Simulation summary

When RbSr2AsI2 (space group R-3m) is calculated with r²SCAN, the formation energy is -1.69 eV/atom.
When rock-salt BaTe (space group #225) is calculated with r²SCAN, the volume is 44.0 Å³/atom. When it is measured, the volume is 42.62 Å³/atom (diffraction).
When orthorhombic LiCdBi(201) surface (space group #62) is calculated with r2SCAN+rVV10, the surface energy is 0.41 J/m2.
When rhombohedral MnPdF₄ (space group #148) is calculated with r2SCAN+U, by a search for non-collinear orders, the net moment with spins free to turn is 2.33 μB per formula unit.
We ran r2SCAN+U on Mn2MoTc2F15 (space group Cc) and found that its density is 4.11 g/cm³ and its energy above competing phases is 37 meV/atom.
We ran r²SCAN on triclinic CaNi₅N₄ (space group #2) and found that its volume is 12.3 Å³/atom.
When Pd2MnIn (space group Fm-3m) is calculated with r²SCAN, the volume is 16.2 Å³/atom.
When monoclinic Fr₂BiCu₃F₁₁ (space group #6) is calculated with r2SCAN+U (remark: the magnetic order is undecided), the largest atomic moment is 0.80 μB, the magnetisation is 0.00 T and the lead of parallel spins over the best other order is -14 meV per magnetic atom.